Computed values

According to r2SCAN+U+rVV10, tetragonal Ba$_4$Ti$_2$O$_7$(O$_2$) (P4/mmm, no. 123) has a calculated band gap E$_g$ of 2.24 eV.
At the r2SCAN level, the (110) surface of cubic Mo$_6$ZnP (Pm$\bar{3}$, no. 200) shows a γ$_{surf}$ of 2.57 J/m2.
At the r2SCAN level, rhombohedral TiGe$_3$O$_6$ (R3, no. 146) shows a magnetization M of 0.00 μB/atom.
At the r2SCAN level, triclinic Hg$_3$Ga$_2$Sn$_6$I$_{14}$Br$_2$Cl$_8$ (P$\bar{1}$, no. 2) shows a calculated direct gap E$_g$^dir of 2.50 eV and a calculated band gap with SOC of 2.37 eV.
According to r2SCAN+rVV10, PtTe2 (R-3m) has a formation energy from the elements of -0.40 eV/atom. Measurements on PtTe2 (P-3m1) find a formation enthalpy of -81 kJ/mol (powder, 298.15 K, calorimetry).
According to r2SCAN, the (011) surface of orthorhombic LuY$_4$Co$_4$Al$_3$ (Pmc2$_1$, no. 26) has a γ$_{surf}$ of 1.26 J/m2.
According to r2SCAN, trigonal Li$_2$Ir (P$\bar{3}$m1, no. 164) has a formation energy from the elements of -0.15 eV/atom.
According to HSE06, monoclinic Bi$_3$Mn$_2$SbSeS$_7$ (P2$_1$/m, no. 11) has a calculated direct gap E$_g$^dir of 1.73 eV.
At the HSE06 level, rhombohedral Ca$_2$ScTaO$_6$ (R3, no. 146) shows a calculated band gap E$_g$ of 5.73 eV.
At the r2SCAN+rVV10 level, rhombohedral LiNbSeS (R3m, no. 160) shows a magnetization M of 0.00 μB/atom.
According to r2SCAN, BaBeH4 (Pnma) has a calculated band gap E$_g$ of 4.06 eV.
At the the study of doping limits (r2SCAN+rVV10, against HSE06's band edges) level, WMoTe4 (Pm) shows a p-type pinning level E$_{pin}$ − E$_{VBM}$ of -0.92 eV and an n-type dopability limit below the conduction-band minimum (CBM) of -0.59 eV.
According to r2SCAN, orthorhombic ScUS$_3$ (Cmcm, no. 63) has a cell volume per atom of 21.2 Å^3/atom.
According to r2SCAN+rVV10, Li4Ag5CuCd4In10S24 (P-4) has a formation energy from the elements of -0.77 eV/atom.
At the r2SCAN level, hexagonal Y$_2$O$_2$S shows a formation energy from the elements of -3.52 eV/atom.
According to r2SCAN, the (100) surface of TlSc3O5 (Pnma) has a γ$_{surf}$ of 0.77 J/m2.
At the HSE06, as a correction to r2SCAN+rVV10 level, the (0001) surface of trigonal Ac$_2$SiCl$_2$ (P$\bar{3}$m1, no. 164) shows a HSE06 ionization potential of the most stable surface of 4.49 eV and an electron affinity (EA) from the HSE06 hybrid functional of 3.48 eV.
At the r2SCAN+rVV10 level, the (100) surface of monoclinic Li$_2$Mg$_2$Hg$_3$Al$_2$S$_9$ (Cm, no. 8) shows a γ$_{surf}$ of 0.52 J/m2.
According to the study of a defect (r2SCAN+rVV10, against HSE06's band edges), Zr on Al's site in InAlN2 (Pmc21) has a formation energy of the defect with the Fermi level at mid-gap, under growth conditions that favour it of 0.05 eV.
According to r2SCAN, hexagonal PrCuO$_2$ (P6$_3$/mmc, no. 194) has a shear modulus of elasticity of 27 GPa and a modulus of elasticity in tension of 75 GPa.
At the r2SCAN level, the (110) surface of orthorhombic MgGaAlO$_4$ (Imma, no. 74) (against: water) shows an ionisation energy I at the semilocal level of 6.64 eV and a CBM depth below vacuum (semi-local functional) of 2.45 eV.
At the r2SCAN level, orthorhombic YbPtInGa (Pnma, no. 62) shows a magnetization M of 0.00 μB/atom.
According to r2SCAN, orthorhombic PtGa$_3$ (Cmcm, no. 63) has a ρ$_{calc}$ of 9.59 g/cm3, an energy relative to competing phases of 65 meV atom⁻¹, a cohesive energy per atom of 3.96 eV/atom and a DOS at E$_F$ of 0.25 per eV per atom.
According to r2SCAN, monoclinic Hf$_3$NiAl$_8$ (C2/m, no. 12) has a shear modulus of elasticity of 86 GPa and a modulus of elasticity in tension of 210 GPa.
According to HSE06, monoclinic Pd$_6$AsS (C2, no. 5) has a formation energy from the elements of -0.39 eV/atom.
At the PBEsol level, orthorhombic LaNiIn (Pnma, no. 62) shows a formation energy from the elements of -0.47 eV/atom.
According to r2SCAN, monoclinic Y$_4$SiTe$_3$ (P2/c, no. 13) has a cell volume per atom of 28.6 Å^3/atom.
According to r2SCAN+rVV10, rhombohedral HfSnN$_2$ (R3m, no. 160) has a compression modulus of 63 GPa.
According to r2SCAN, trigonal Ti$_5$TaW$_3$ (P31m, no. 157) has a formation energy from the elements of 0.00 eV/atom.
According to r2SCAN+rVV10, orthorhombic Mg$_2$GeTe$_4$ (Pnma, no. 62) has a magnetization M of 0.00 μB/atom.
At the r2SCAN level, monoclinic Mn$_4$Fe$_3$CuAs$_4$ (Pm, no. 6) shows a calculated band gap E$_g$ of 0.00 eV.
According to the study of a defect (r2SCAN, against HSE06's band edges), a $\mathrm{H_{i}}$ center in monoclinic Be$_2$Si$_2$SbAs$_3$ (C2, no. 5) has a formation energy of the defect with the Fermi level at mid-gap, under growth conditions that favour it of 1.83 eV.